DFT results

r²SCAN predicts that CdPbBi2 (I-42d) has a volume of 39.8 Å³ per atom.
r2SCAN+D3(BJ) gives tetragonal AlAuS2 (#122) (remark: doubtful: it includes the strain energy of another functional's geometry) an energy of formation of -0.76 eV per atom.
r²SCAN predicts that tetragonal V2ScYO8 (#82) (+1.5% biaxial strain in the (001) plane, other dimensions held) (remark: without LO-TO splitting) has a top optical phonon of 823 cm⁻¹.
MS-PBEl predicts that tetragonal InCuGeO4 (#82) (remark: doubtful: it includes the strain energy of another functional's geometry) has an energy of formation of -1.14 eV per atom.
GGA-PBEsol gives monoclinic AlAg4 (#12) (remark: without LO-TO splitting) a top optical phonon of 207 cm⁻¹.
r²SCAN predicts that cubic Ir2TaMg (#225) has a density of states within about 0.2 eV of the Fermi level of 0.888 states/eV per atom and a mean Fermi velocity of 3.290 10⁵ m/s.
PET-MAD-S 1.6 (machine-learned potential) gives tetragonal RbCsGeCl4 (#107) (+1% uniaxial strain along [110]) a volume of 33.1 Å³ per atom.
PET-MAD-S 1.6 (machine-learned potential) predicts that tetragonal CuSrBaO2Se (#139) (+1% biaxial strain in the (001) plane) has a volume of 19.2 Å³ per atom.
GGA-PBEsol predicts that LuAsO4 (I41/amd) has a volume of 12.7 Å³ per atom. Experimentally, LuAsO4 (I41/amd) has a volume of 12.53 Å³/atom (diffraction).
GGA-PBEsol gives orthorhombic ZnMg6O7 (#71) a volume of 9.4 Å³ per atom.
MACE-MPA-0+D3(BJ) (machine-learned potential) predicts that rhombohedral Sc4Ba3O9 (#148) has an energy of formation of -3.45 eV per atom.
HSE06+D3(BJ) gives trigonal PtHf2S6 (#164) a theoretical smallest direct gap of 2.053 eV.
r²SCAN gives rhombohedral Li2KP (#166) an energy of formation of -0.67 eV per atom.
r²SCAN gives tetragonal Hf2Ge (#140) (+3% uniaxial strain along [100]) a resistivity at 300 K of 24.9 μΩ cm. When unstrained Hf2Ge (I4/mcm) is measured, the resistivity is 40 μΩ cm (polycrystal, 293 K, four-probe).
r2SCAN+rVV10 gives tetragonal PbO (#87) (+2.4% shear strain between [100] and [001]) (remark: without LO-TO splitting) a top optical phonon of 531 cm⁻¹.
r²SCAN gives In7PAs5Sb (R3m) (remark: metallic, and in good metals electrons carry most of the heat; the lattice part leaves out scattering by electrons, so may be too high) a lowest optical phonon at the zone centre (negative if imaginary) of 24.07 cm⁻¹, a mean lattice thermal conductivity at 300 K of 13.19 W/(m K), a lattice thermal conductivity across the c axis at 300 K of 14.11 W/(m K) and a mean lattice thermal conductivity at 300 K with a single isotope of each element of 13.22 W/(m K).
GGA-PBEsol predicts that tetragonal RhVNb2 (#123) (+4.5% biaxial strain in the (001) plane, other dimensions held) (remark: without LO-TO splitting) has a top optical phonon of 242 cm⁻¹.
PET-OMat-S (machine-learned potential) predicts that MnAlSn (I4mm) has a bulk modulus of 143 GPa.
HSE gives rhombohedral AlB3As4 (#160) (on the lattice of AlB3P4) a theoretical band gap of 0.00 eV.
r2SCAN+rVV10 gives cubic RhMn (#221) (+0.8% biaxial strain in the (110) plane) a density of states within about 0.2 eV of the Fermi level of 0.852 states/eV per atom, a mean Fermi velocity of 3.907 10⁵ m/s, a spin polarisation near the Fermi level of 68.68 %, a largest spin moment on one atom of 3.711 μB, an energy relative to the unstrained cell of 1.937 meV/atom and a mean in-plane stress, positive in tension of 2.718 GPa. As measured, unstrained RhMn (tetragonal CuAu (L1_0) type, P4/mmm) has an ordered moment of 2.3 μB (for Mn, 77 K, neutron diffraction).
GGA-PBEsol gives cubic Sn3In5Ni4 (#215) a shear modulus (Hill average) of 42.97 GPa, a Young's modulus (Hill average) of 112.1 GPa, a highest zone-centre vibration of the computed cell of 201.0 cm⁻¹, a Poisson's ratio (Hill average) of 0.304, a longitudinal speed of sound in a polycrystal of 4.269 km/s and a transverse speed of sound in a polycrystal of 2.264 km/s.
r2SCAN+SOC gives cubic Cu3TiS4 (#215) an energy of formation of -0.77 eV per atom.
vdW-DF2 predicts that NaSr2AgCl6 (R3) (remark: doubtful) has a hole mass (harmonic mean over directions) of 4.868 m_e.
HSE predicts that tetragonal AuTi3 (#123) (+2% biaxial strain in the (001) plane, other dimensions held) has a theoretical band gap of 0.00 eV. Measurements on unstrained AuTi3 (A15, Pm-3n) find a band gap of 0 eV (a metal, no gap).
GGA-PBEsol gives beta-WB (Cmcm) (remark: without LO-TO splitting) a top optical phonon of 677 cm⁻¹.
GGA-PBEsol gives RbK4CuO2S (P4/mmm) (remark: without LO-TO splitting) a top optical phonon of 637 cm⁻¹.
HSEsol predicts that monoclinic RhBr3 (#12) has a theoretical smallest direct gap of 2.732 eV.
r²SCAN gives rhombohedral Al4ZnCdO8 (#160) a volume of 10.1 Å³ per atom.
r2SCAN-L predicts that rhombohedral Au2SiSb (#160) has a theoretical band gap of 0.00 eV.
GGA-PBEsol gives tetragonal Co2NbTaSi2 (#115) (-0.75% biaxial strain in the (001) plane) (remark: doubtful) a mean electronic relative permittivity of 20.93 and a long-wavelength refractive index (mean over directions) of 4.575.
GGA-PBEsol gives triclinic ZrCs2Br3Cl3 (#1) a transverse speed of sound in a polycrystal of 1.129 km/s and an elastic Debye temperature of 117.5 K.
GW (G0W0 from r2SCAN) predicts that rhombohedral CaB2GeO6 (#148) has a theoretical smallest direct gap of 7.926 eV.